formula; space group; case; functional; remark; theoretical band gap [eV]; observed
FrVS3; #2; -; DFT-HSE06; -; 1.61; -
sulvanite (Cu3VS4); -; on the r2SCAN structure; G₀W₀@r2SCAN, plus r2SCAN's shift by spin-orbit coupling; -; 1.95; optical gap 1.3 eV (at an unstated temperature, by infrared absorption)
AgCuInGaSe4; I-4; -; GW (G₀W₀@r2SCAN); -; 0.99; -
Ag2BeSnSe4; #121; -; GW (G₀W₀@HSE06); -; 1.21; -
NaTeF6; #149; -; DFT-r2SCAN; -; 0.61; -
Na3Co2PdO6; #5; -; DFT-HSE06; -; 2.47; -
K4Ce3MnSe8; #166; -; DFT-HSE06; -; 1.18; -
Na2CePuSe4; P2/m; -; r2SCAN+rVV10; -; 0.30; -
AgAsO3; C2/m; -; GW (G₀W₀@r2SCAN); -; 2.60; -
Ag8SnSe6; #31; on the r2SCAN structure; evGW0; it relaxed far from the starting structure; 0.98; optical gap 0.83 eV (β', 295 K, absorption edge)
Heusler Ru2HfSn; #225; -; MS2; -; 0.16; -
Ba5P3; #12; -; DFT-HSE06; -; 0.22; -
Sr3Cu2Zn2As4; P-3m1; -; GW (G₀W₀@HSE06); -; 0.79; -
SrCu2GeSe4; #40; -; GW (G₀W₀@r2SCAN); -; 1.76; -
K2NaMgF6; #225; -; DFT-HSE06; -; 0.45; -
Sr2PdAlO6; R-3m; -; DFT-HSE06; -; 0.44; -